1. Ca2GaSe4 in P21/c: PET-OMat-S (machine-learned potential) bulk modulus 29 GPa
2. NiPtSi4 in P21212: PBEsol bulk modulus 157 GPa
3. IrSnS4 in P2/m: rVV10 bulk modulus 58 GPa
4. TaV2C2 in Immm: HSE06 bulk modulus 257 GPa
5. WCo5 in Cmmm: r2SCAN bulk modulus 235 GPa
6. BaSBr in Immm: PET-OMAD-S (machine-learned potential) bulk modulus 24 GPa
7. W3Se4 in P63/m: GFN1-xTB (tight binding) (remark: doubtful: it relaxed to a cell whose proportions differ from the given one's by over 8%) bulk modulus 65 GPa
8. Ta2In3 in P4/m: HSE06 bulk modulus 126 GPa
9. Ag2Al5 in C2/m: PBEsol bulk modulus 95 GPa
10. Zr2InC MAX phase in P63/mmc: MACE-MPA-0 (machine-learned potential) bulk modulus 126 GPa [measured: bulk modulus 127 GPa (211 MAX phase, hexagonal, powder, high-pressure XRD in DAC)]
11. Hf2FeCu in P4/mmm: HISS bulk modulus 157 GPa
12. RhCuAl2 in P4/mmm: PET-OMat-S (machine-learned potential) bulk modulus 147 GPa
13. Pd9AgBi2 in P4/mmm: PBEsol bulk modulus 162 GPa
14. ScCuZnAl in F-43m: r2SCAN bulk modulus 107 GPa
15. Nb2W3Pt in Cmmm: SevenNet-l3i5 (machine-learned potential) bulk modulus 244 GPa
16. Ta4AlSn in I422: PET-OMAD-S (machine-learned potential) bulk modulus 172 GPa